At the PBEsol level, In2PdLi in Fm-3m shows a second-order elastic constant C44 of 59.00 GPa, a Poisson's ratio (Voigt–Reuss–Hill average) of 0.327, an aggregate compressional wave velocity V_P of 3.908 km/s, an aggregate shear-wave velocity V_S of 1.979 km/s and a Debye temperature derived from elastic moduli of 255.5 K.
According to PET-MAD-S 1.6 (machine-learned potential), NbHfCN in P3m1 has a second-order elastic constant C44 of 143.1 GPa, a Poisson's ratio (Voigt–Reuss–Hill average) of 0.240, an aggregate compressional wave velocity V_P of 6.795 km/s, an aggregate shear-wave velocity V_S of 3.974 km/s and a Debye temperature derived from elastic moduli of 582.3 K.
At the MACE-MPA-0 (machine-learned potential) level, Ru2NbTi in P4/mmm shows a second-order elastic constant C44 of 57.51 GPa, a Poisson's ratio (Voigt–Reuss–Hill average) of 0.352, an aggregate compressional wave velocity V_P of 5.840 km/s, an aggregate shear-wave velocity V_S of 2.789 km/s and a Debye temperature derived from elastic moduli of 376.4 K.
At the PBEsol level, rock-salt MgSe in Fm-3m shows a second-order elastic constant C44 of 42.92 GPa, a Poisson's ratio (Voigt–Reuss–Hill average) of 0.222, an aggregate compressional wave velocity V_P of 5.414 km/s, an aggregate shear-wave velocity V_S of 3.236 km/s and a Debye temperature derived from elastic moduli of 391.2 K.
At the GFN1-xTB (tight binding) level, Ga2InP2As in P3m1 shows a second-order elastic constant C44 of 29.67 GPa, a Poisson's ratio (Voigt–Reuss–Hill average) of 0.294, a Vickers hardness predicted by an empirical model of 4.931 GPa, an aggregate compressional wave velocity V_P of 4.951 km/s, an aggregate shear-wave velocity V_S of 2.672 km/s and a Debye temperature derived from elastic moduli of 309.3 K.
According to PBEsol, GaCaSiH in P3m1 has a second-order elastic constant C44 of 40.99 GPa, a Poisson's ratio (Voigt–Reuss–Hill average) of 0.197, an aggregate compressional wave velocity V_P of 5.838 km/s, an aggregate shear-wave velocity V_S of 3.587 km/s and a Debye temperature derived from elastic moduli of 463.1 K.
According to PET-OMAD-S (machine-learned potential), scheelite strontium tungstate has a second-order elastic constant C44 of 29.95 GPa, a highest Γ-point phonon frequency of the simulation cell of 904.9 1/cm, a Poisson's ratio (Voigt–Reuss–Hill average) of 0.309, an aggregate compressional wave velocity V_P of 4.131 km/s, an aggregate shear-wave velocity V_S of 2.171 km/s and a Debye temperature derived from elastic moduli of 296.9 K.
At the PBEsol level, rutile tin dioxide shows a second-order elastic constant C44 of 88.87 GPa and a Poisson's ratio (Voigt–Reuss–Hill average) of 0.301. In the lab, it shows a C44 of 103 GPa (single crystal, ultrasonic pulse superposition) and a Poisson's ratio of 0.29 (298 K).
At the PBEsol level, antifluorite Li2Te in Fm-3m shows a second-order elastic constant C44 of 21.23 GPa, a Poisson's ratio (Voigt–Reuss–Hill average) of 0.221, an aggregate compressional wave velocity V_P of 3.866 km/s, an aggregate shear-wave velocity V_S of 2.314 km/s and a Debye temperature derived from elastic moduli of 270.6 K.
At the PBEsol level, gray antimony (Sb) shows a second-order elastic constant C44 of 41.66 GPa, a highest Γ-point phonon frequency of the simulation cell of 139.7 1/cm, a Poisson's ratio (Voigt–Reuss–Hill average) of 0.230, an aggregate compressional wave velocity V_P of 3.513 km/s, an aggregate shear-wave velocity V_S of 2.080 km/s and a Debye temperature derived from elastic moduli of 221.0 K. In the lab, Sb (R-3m) shows a C44 of 39.5 GPa (295 K, quoted from Pace et al.), a Poisson's ratio of 0.33 (rhombohedral, polycrystal, derived from measured elastic moduli), a longitudinal speed of sound of 3.14 km/s (298 K), a transverse speed of sound of 1.73 km/s (293 K) and a Debye temperature of 204 K (calorimetric, heat capacity fit).
At the PET-OMAD-S (machine-learned potential) level, SrZn2As2 in P-3m1 (on the lattice of SrZn2Sb2) shows a second-order elastic constant C44 of 17.76 GPa, a Poisson's ratio (Voigt–Reuss–Hill average) of 0.134, an aggregate compressional wave velocity V_P of 3.274 km/s, an aggregate shear-wave velocity V_S of 2.129 km/s and a Debye temperature derived from elastic moduli of 233.6 K.
At the PET-OMAD-S (machine-learned potential) level, Ta2HfC3 in I4/mmm shows a second-order elastic constant C44 of 119.9 GPa, a Poisson's ratio (Voigt–Reuss–Hill average) of 0.257, an aggregate compressional wave velocity V_P of 5.943 km/s, an aggregate shear-wave velocity V_S of 3.400 km/s and a Debye temperature derived from elastic moduli of 501.1 K.
At the PBEsol level, SiSn in P-6m2 (-1.6% biaxial strain in the (0001) plane) shows a second-order elastic constant C44 of 26.96 GPa, a strain-induced change in total energy of 6.749 meV/atom, a mean in-plane stress σ_∥ (positive = tensile) of -2.508 GPa, a Poisson's ratio (Voigt–Reuss–Hill average) of 0.279, an aggregate compressional wave velocity V_P of 5.001 km/s and an aggregate shear-wave velocity V_S of 2.770 km/s.
At the PBEsol level, face-centered cubic rhenium (remark: doubtful) shows a second-order elastic constant C44 of 237.2 GPa.
At the PET-OMAD-S (machine-learned potential) level, AlGa2N3 in I-4m2 shows a second-order elastic constant C44 of 145.3 GPa, a Poisson's ratio (Voigt–Reuss–Hill average) of 0.264, a Vickers hardness predicted by an empirical model of 15.66 GPa, an aggregate compressional wave velocity V_P of 7.885 km/s, an aggregate shear-wave velocity V_S of 4.463 km/s and a Debye temperature derived from elastic moduli of 662.8 K.
According to r2SCAN, titanium nitride (TiN) has a second-order elastic constant C44 of 178.3 GPa, a Poisson's ratio (Voigt–Reuss–Hill average) of 0.224, an aggregate compressional wave velocity V_P of 10.22 km/s, an aggregate shear-wave velocity V_S of 6.094 km/s and a Debye temperature derived from elastic moduli of 947.3 K. When it is measured, the C44 is 163 GPa (cubic), the Poisson's ratio is 0.25, the longitudinal speed of sound is 9.4 km/s (Brillouin scattering), the transverse speed of sound is 5.72 km/s (Brillouin scattering) and the Debye temperature is 636 K (rock-salt (B1)).
At the PBEsol level, hexagonal niobium diboride shows a second-order elastic constant C44 of 240.5 GPa, a highest Γ-point phonon frequency of the simulation cell of 810.9 1/cm, a Poisson's ratio (Voigt–Reuss–Hill average) of 0.202, an aggregate compressional wave velocity V_P of 9.294 km/s, an aggregate shear-wave velocity V_S of 5.681 km/s and a Debye temperature derived from elastic moduli of 894.6 K. As measured, NbB2 (P6/mmm) has a Debye temperature of 606 K (calorimetric, low-temperature heat capacity).
At the PBE level, B2 CuY shows a second-order elastic constant C44 of 36.50 GPa, a Drude plasma energy ħω_p averaged over directions of 5.040 eV, a direction-averaged resistivity scaling figure of merit (ρ_0λ) of 11.68 10⁻¹⁶ Ω m², a Poisson's ratio (Voigt–Reuss–Hill average) of 0.284, an aggregate compressional wave velocity V_P of 4.410 km/s and an aggregate shear-wave velocity V_S of 2.423 km/s. Measurements on it find a C44 of 32.3 GPa (300 K, experiment quoted from Morris et al. 2004) and a Poisson's ratio of 0.3 (from measured elastic constants).
At the BLYP level, ZnPbS2 in P-4m2 shows a second-order elastic constant C44 of -9.96 GPa.
At the PET-OMat-S (machine-learned potential) level, GaAg2Au in P-6m2 shows a second-order elastic constant C44 of 24.90 GPa, a Poisson's ratio (Voigt–Reuss–Hill average) of 0.385, an aggregate compressional wave velocity V_P of 3.205 km/s, an aggregate shear-wave velocity V_S of 1.385 km/s and a Debye temperature derived from elastic moduli of 178.7 K.
At the PET-OMAD-S (machine-learned potential) level, Ta2CuAl5 in P4/mmm shows a second-order elastic constant C44 of 88.11 GPa, a Poisson's ratio (Voigt–Reuss–Hill average) of 0.240, an aggregate compressional wave velocity V_P of 5.522 km/s, an aggregate shear-wave velocity V_S of 3.228 km/s and a Debye temperature derived from elastic moduli of 428.9 K.
At the MACE-MPA-0 (machine-learned potential) level, Cd2LaGe2 in P-3m1 shows a second-order elastic constant C44 of 22.56 GPa, a Poisson's ratio (Voigt–Reuss–Hill average) of 0.290, an aggregate compressional wave velocity V_P of 3.749 km/s, an aggregate shear-wave velocity V_S of 2.037 km/s and a Debye temperature derived from elastic moduli of 229.5 K.
According to PET-MAD-S 1.6 (machine-learned potential), AlScAs2 in P-4m2 has a second-order elastic constant C44 of 6.37 GPa and a Poisson's ratio (Voigt–Reuss–Hill average) of 0.413.
At the PBEsol level, ordered Hg0.5Zn0.5Se in R3m shows a second-order elastic constant C44 of 17.71 GPa, a Poisson's ratio (Voigt–Reuss–Hill average) of 0.347, an aggregate compressional wave velocity V_P of 3.448 km/s, an aggregate shear-wave velocity V_S of 1.669 km/s and a Debye temperature derived from elastic moduli of 189.5 K.